Calculations on luzonite-type In0.25Ga0.75As with RPBE (remark: doubtful) yield a theoretical Vickers hardness (Hv, empirical model) of 4.193 GPa, a longitudinal wave speed cL in a polycrystal of 4.216 km s⁻¹, a transverse elastic wave velocity in the polycrystal of 2.362 km s⁻¹ and a ΘD (elastic) of 264.2 K. With PBE, we obtain for alpha-Sn (space group Fd-3m) a theoretical Vickers hardness (Hv, empirical model) of 3.197 GPa, a longitudinal wave speed cL in a polycrystal of 3.497 km s⁻¹, a transverse elastic wave velocity in the polycrystal of 2.000 km s⁻¹ and a ΘD (elastic) of 198.1 K. In experiments on Sn (Fd-3m), the Debye temperature is 210 K (gray). In experiments on Sn (I41/amd), the transverse speed of sound is 1.67 km/s (293 K, isotropic solid). In experiments on Sn (body-centred tetragonal, I41/amd), the Vickers hardness is 5.2 kgf/mm², or 0.051 GPa. In experiments on Sn (phase not stated), the longitudinal speed of sound is 3.32 km/s (plate (bulk) velocity). With PET-OMat-S (machine-learned potential), we obtain for zinc-blende GaSb (space group F-43m) a theoretical Vickers hardness (Hv, empirical model) of 4.581 GPa, a longitudinal wave speed cL in a polycrystal of 4.033 km s⁻¹, a transverse elastic wave velocity in the polycrystal of 2.393 km s⁻¹ and a ΘD (elastic) of 253.9 K. Experimentally, it has a Knoop hardness of 4.4 GPa, a longitudinal speed of sound of 4.26 km/s (298 K), a transverse speed of sound of 2.52 km/s and a Debye temperature of 266 K. Calculations on Ge with PET-OMAD-S (machine-learned potential) yield a theoretical Vickers hardness (Hv, empirical model) of 5.947 GPa, a longitudinal wave speed cL in a polycrystal of 4.698 km s⁻¹, a transverse elastic wave velocity in the polycrystal of 2.729 km s⁻¹ and a ΘD (elastic) of 317.9 K. In the lab, it shows a Knoop hardness of 7.65 GPa, a longitudinal speed of sound of 5400 m/s (low frequency), a transverse speed of sound of 3.2 km/s (cubic) and a Debye temperature of 378 K (diamond cubic, calorimetric, from low-temperature heat capacity). With MACE-MPA-0 (machine-learned potential), we obtain for ordered InSb0.25As0.75 (space group P-43m) a theoretical Vickers hardness (Hv, empirical model) of 2.810 GPa, a longitudinal wave speed cL in a polycrystal of 3.680 km s⁻¹, a transverse elastic wave velocity in the polycrystal of 1.867 km s⁻¹ and a ΘD (elastic) of 197.6 K. Calculations on zincblende AlP (space group F-43m) with GFN1-xTB (tight binding) yield a theoretical Vickers hardness (Hv, empirical model) of 5.739 GPa, a longitudinal wave speed cL in a polycrystal of 7.343 km s⁻¹, a transverse elastic wave velocity in the polycrystal of 4.121 km s⁻¹ and a ΘD (elastic) of 491.0 K. When it is measured, the Knoop hardness is 500 kgf/mm² (zincblende) and the Debye temperature is 687 K (300 K). With Tersoff (force field), we obtain for Si a theoretical Vickers hardness (Hv, empirical model) of 8.626 GPa, a longitudinal wave speed cL in a polycrystal of 8.672 km s⁻¹, a transverse elastic wave velocity in the polycrystal of 4.950 km s⁻¹ and a ΘD (elastic) of 603.3 K. In experiments on it, the microindentation hardness is 1150 kgf/mm², the longitudinal speed of sound is 8430 m/s, the transverse speed of sound is 5.39 km/s (single crystal) and the Debye temperature is 647 K. With CHGNet 0.3.0 (machine-learned potential), we obtain for diamond (C) a theoretical Vickers hardness (Hv, empirical model) of 37.08 GPa, a longitudinal wave speed cL in a polycrystal of 13.59 km s⁻¹, a transverse elastic wave velocity in the polycrystal of 8.378 km s⁻¹ and a ΘD (elastic) of 1540 K. In the lab, it shows a microindentation hardness of 100 GPa (diamond), a longitudinal speed of sound of 17.5 km/s (diamond), a transverse speed of sound of 12.31 km/s (cubic, 298 K, quasi-isotropic) and a Debye temperature of 1860 K (diamond, approximate).